* BiAuOSe in P4/nmm: r2SCAN+D3(BJ) hole mass (harmonic mean over directions) 0.309 m_e
* YTiRuAg in P4mm, on the lattice of YScRuAg: DFT (PBEsol) resistivity from phonons at 300 K (in the basal plane) 42.80 μΩ cm, resistivity from phonons at 300 K (along c) 44.41 μΩ cm, electron-phonon coupling constant λ 0.500, electrons' mean free path at 300 K 3.288 nm
* MnKTe2 in I-4m2: HSE06 hybrid DFT net magnetic moment 1.0 μB per atom
* tungsten triselenide (WSe3) in Im-3: HSE06 hybrid DFT computed band gap 0.0 eV
* Na2Pb2S3 in C2/m: HSE06 hybrid DFT lattice constant a 14.06 Å, lattice constant b 4.304 Å, lattice constant c 7.130 Å, density 4.566 g/cm³, mean distance to the nearest neighbour 2.683 Å, β of the conventional cell 110.2 °
* Ag2BaGeS2Te2 in C2: HSE06 hybrid DFT mean distance from the Ge site to its 2 nearest neighbours 2.215 Å
* AlGa2N3 in P3m1: r2SCAN meta-GGA computed band gap 2.8 eV [experiment: AlGa2N3 (alloy, P63mc): band gap = 4.09 eV (film, photoluminescence peak)]
* V2MoCr in F-43m, +1.5% biaxial strain in the (001) plane: r2SCAN meta-GGA (remark: without LO-TO splitting) highest zone-center phonon frequency 304 cm⁻¹
* Ti2MoNi in P4/mmm: EAM (force field) bulk modulus 139 GPa
* Al2GaIn2P5 in I-4m2: DFT (PBEsol) transverse speed of sound in a polycrystal 3.260 km/s, elastic Debye temperature 384.5 K
* AgGeNO in Pmmn: r2SCAN meta-GGA formation energy -0.3 eV per atom
* cubic magnesium hexafluorozirconate: DFT-LDA volume 15 Å³ per atom